Simulation summary

[PBE0] La₂O₆PbTi in R-3, No. 148: calculated energy gap = 4.01 eV
[PW91] BiGaN₂ in R-3m, No. 166: calculated energy gap = 0.00 eV
[PW91] AlGaIn₂N₄ in I-4, No. 82: calculated energy gap = 0.97 eV
[DFT-PBE] Al₄Pt₃Rh in R3, No. 146: calculated energy gap = 0.00 eV
[HSE06@PBE] orthorhombic Se₂Si in Ibam, No. 72, biaxial ε∥ = -0.5%, (100) plane: calculated energy gap = 2.59 eV [measured: unstrained Se2Si (phase not stated): band gap 2.4 eV]
[DFT (LDA)] Se in P3121, +1% uniaxial strain along [11-20]: calculated energy gap = 0.25 eV [measured: unstrained Se (P3121): band gap 1.74 eV]
[DFT-PBE] body-centered tetragonal OZn, under uniaxial strain of -2.25% in the [100] direction, other dimensions fixed: calculated energy gap = 0.86 eV [measured: unstrained OZn (P63mc): band gap 3.37 eV (powder, 10 K, photoluminescence)]
[GW (G0W0 from PBE)] GeO₄Sn in Cmmm, No. 65, +1.5% [010]/[001] shear strain: calculated energy gap = 2.09 eV
[DFT-PBEsol] LaNb₂O₈Y in C2, No. 5, -1% axial strain in the [010] direction: calculated energy gap = 3.64 eV
[HSE06@PBE] AlO₄Ta in C2/m, No. 12, biaxial ε∥ = +1.5%, (001) plane: calculated energy gap = 5.95 eV
[DFT-HSE06] OPb in P4/nmm, No. 129, lattice parameters set to SnO values: calculated energy gap = 0.86 eV [measured: unstrained OPb (α, P4/nmm): band gap 1.96 eV (direct)]
[DFT-PBEsol] MgO₂Zn in P3m1, No. 156, biaxial ε∥ = +0.5%, (0001) plane: calculated energy gap = 1.83 eV [measured: Mg0.5Zn0.5O (alloy): band gap 4.5 eV (film, metastable solid solution)]